Computed values

formula, space group, system, method, remark, result, experiment
scandium monocarbide (210) surface, Pnma, -, r²SCAN, -, DFT-r2SCAN adsorption energy of atomic hydrogen -1.577 eV; ΔE_CO* (r2SCAN) -2.79 eV; E_ads(H) − E_ads(CO) (r²SCAN) 1.22 eV, -
Sb4 Sc8 Te3, C2/m, -, r²SCAN, -, E_form -1.0 eV/atom, -
Mn1 O20 Ru4 Sr10, I4/mmm, -, r²SCAN, -, mass density 5.79 g cm⁻³; formation energy ΔEcp relative to the most competing phases 5 meV/atom; cohesive energy Ec 5.38 eV/atom; DOS at EF 0.20 per eV per atom, -
Mn2 Rh1 Se4, C2/m, -, r²SCAN, -, mass density 6.45 g cm⁻³; formation energy ΔEcp relative to the most competing phases 76 meV/atom; cohesive energy Ec 3.83 eV/atom; DOS at EF 0.29 per eV per atom, -
AlB2-type ThNi2 (10-12) surface, -, NM calculation, r²SCAN, -, work function φ 3.2 eV, -
Bi1 S3 Sb1, Pnma, -, r2SCAN+D4, -, E_form -0.4 eV/atom, -
Ba3 O4 P2 Se4, P-1, -, DD-r2SCANH with spin-orbit coupling, -, theoretical energy gap 3.0 eV, -
Cs1 Cu1 Se4 (011) surface, P212121, -, r²SCAN, -, surface formation energy 0.2 J/m2, -
CaTa2O6, Pm-3, -, r2SCAN+rVV10, -, magnetic moment 0.0 μB per atom, -
Al4 Ba1 O7, Pnma, Mg interstitial (Mg(i)), "r2SCAN, against HSE06's band edges", -, "donor ionization energy 0.21 eV; ionization energy of the deepest defect level, measured from the nearer band edge 1.13 eV", -
Sr2PdZn, R3m, -, r²SCAN, -, average volume per atom 33 Å^3/atom, -
double perovskite barium nickel tungstate, -, -, "r2SCAN+U (on a learned potential's structures, which DFT didn't relax again where its forces were small, with any size correction from that potential's own relaxations)", -, 3D O vacancy migration barrier 1.72 eV, -
Rh2VSn, I4/mmm, -, r²SCAN, -, average volume per atom 15 Å^3/atom, volume = 15.04 Å³/atom (diffraction)
Au3 Ge1 Sr1, P4/nmm, -, r²SCAN, -, mass density 11.27 g cm⁻³; formation energy ΔEcp relative to the most competing phases -20 meV/atom; cohesive energy Ec 3.74 eV/atom; DOS at EF 0.43 per eV per atom, -
Ga2 O5 Sr2, Pbca, -, r2SCAN+rVV10, -, E_form -2.7 eV/atom, -
C1 Sc4 (0001) surface, P-3m1, -, r2SCAN+rVV10, -, surface formation energy 1.1 J/m2, -
Mg2SnGeN4, Pmn21, neutral N vacancy, r²SCAN, -, total magnetic moment change ΔM upon vacancy formation 1 Bohr magnetons, -
Heusler Co2MnSi (210) surface, Fm-3m, -, r²SCAN, -, surface formation energy 2.6 J/m2, -
Al1 La2 Zn5, Amm2, -, r2SCAN+rVV10, -, average volume per atom 20 Å^3/atom, -
Pd6 Te1 (0001) surface, R-3m, -, RPBE, -, oxygen adsorption energy calculated with the RPBE functional 1.78 eV; RPBE-calculated adsorption energy E_ads for OOH 3.91 eV; relative adsorption energy Ead(O) − Ead(OOH) at the RPBE level -2.13 eV, -
CaCd4O5, P-6m2, -, r2SCAN+rVV10, -, E_form -1.6 eV/atom, -
Fe1 Nb6 Rh1 (221) surface, Pm-3, -, r²SCAN, -, work function φ 3.7 eV, -
L12 NbZn3, Pm-3m, -, r2SCAN+rVV10, -, bulk modulus B0 141 GPa, -
Ga1 N3 Y4 (21-30) surface, P63/mmc, -, r2SCAN+rVV10, -, surface formation energy 1.6 J/m2, -
Mn4 O8 Rb1 (10-1) surface, C2/m, -, the study of adsorption in BEEF-vdW (on RPBE's structures), -, BEEF-vdW ensemble uncertainty in the H adsorption energy 0.18 eV; BEEF-vdW ensemble uncertainty in the O adsorption energy 0.41 eV; BEEF-vdW ensemble uncertainty in the adsorption energy difference between H and O 0.57 eV, -
ordered PtSe0.25S0.75, P-4m2, -, HSE06, -, theoretical Eg (direct) 1.56 eV; theoretical energy gap including spin-orbit interaction 1.47 eV, -
C4 O2 Ti9, P-3c1, -, r²SCAN, -, E_form -1.3 eV/atom, -
SrZrO3, Pnma, (010) surface, band alignment in G0W0 (on r2SCAN's bands), from the mean of two faces 1.6 eV apart; about 1.6 eV more on a face of like energy, ionisation energy of the most stable surface (G₀W₀) 6.36 eV; electron affinity from one-shot GW 0.44 eV, -
Ga2 O4 V1, Imma, -, r2SCAN+rVV10, -, magnetic moment 0.0 μB per atom, -
B1 Cu1 Ir1 (110) surface, Fdd2, -, the study of adsorption in HSE06 (starting from r2SCAN's structures), -, DFT-HSE06 adsorption energy of atomic hydrogen -0.62 eV; DFT-HSE06 adsorption energy of atomic sulfur -1.376 eV; HSE06 adsorption energy of H relative to that of S 0.75 eV, -
Er3 Ge3 Pd1, C2/m, NM calculation, r²SCAN, -, average volume per atom 21 Å^3/atom, -
Ni2 Pt1 Si1, I4/mcm, -, r²SCAN, -, G 89 GPa; Young modulus 238 GPa, -